First-principles data

Task: estimate the rev-vdW-DF2 result for stannite-type Cu2CdSnSe4.
Answer: ΔEf -0.3 eV atom⁻¹

Q: What does PBE0 give for zinc-blende HgSe (F-43m)?
A: The θD is 156 K.
In experiments on HgSe (F-43m), the Debye temperature is 151 K (zincblende, from elastic constants, low-temperature limit).

Task: estimate the vdW-DF2 result for K2ReH9 (P-62m).
Answer: average volume per atom 12 Å3/atom
Experimentally, K2ReH9 (P-62m) has a volume of 12.23 Å³/atom (diffraction).

Q: What does DFT (PBEsol) give for orthorhombic CaCl2 (Pnnm)?
A: The unit-cell edge length a is 6.202 Å, the b-axis lattice constant is 6.415 Å and the lattice parameter c is 4.127 Å.
When it is measured, a = 6.24, c = 4.2 Å (on the paper's own axes).

Task: estimate the vdW-DF3-opt2 result for stibnite Sb2S3 (Pnma).
Answer: ΔEf -0.3 eV atom⁻¹
In experiments on Sb2S3 (Pnma), the formation enthalpy is -35.7 kcal/mol (291 K).

Task: estimate the HSE06 hybrid DFT result for CeWO4Cl (Pc).
Answer: average volume per atom 16 Å3/atom
Experiment gives it a volume of 15.78 Å³/atom (298 K, diffraction).

Task: estimate the r2SCAN0 result for infinite-layer LaNiO2 (remark: in its own antiferromagnetic order).
Answer: magnetization M 0.0 μ_B/atom

Task: estimate the r2SCAN meta-GGA result for Na2In2SiS6 (Cc).
Answer: energy required to separate the solid into free neutral atoms 3.69 eV atom⁻¹

Task: estimate the r2SCAN+rVV10 result for Zn2P2S6 (C2/m).
Answer: ΔEf -0.5 eV atom⁻¹

Task: estimate the PBE0 result for Ba2YInSe5 (Cmc21) (at the r2SCAN+rVV10 geometry).
Answer: computed Eg (direct) 2.69 eV
When it is measured, the band gap is 2.31 eV (powder, diffuse reflectance).

Task: estimate the DFT (PBE) result for SbSeI (Pnma).
Answer: NAC-corrected ω_max at Γ 213 cm⁻¹

Task: estimate the r2SCAN meta-GGA result for L12 FePd3.
Answer: unit-cell edge length a 3.869 Å
Experimentally, it has a = 3.854 Å (AuCu3 type, 296 K, partially ordered, 12% Pd on Fe sites, X-ray powder diffraction).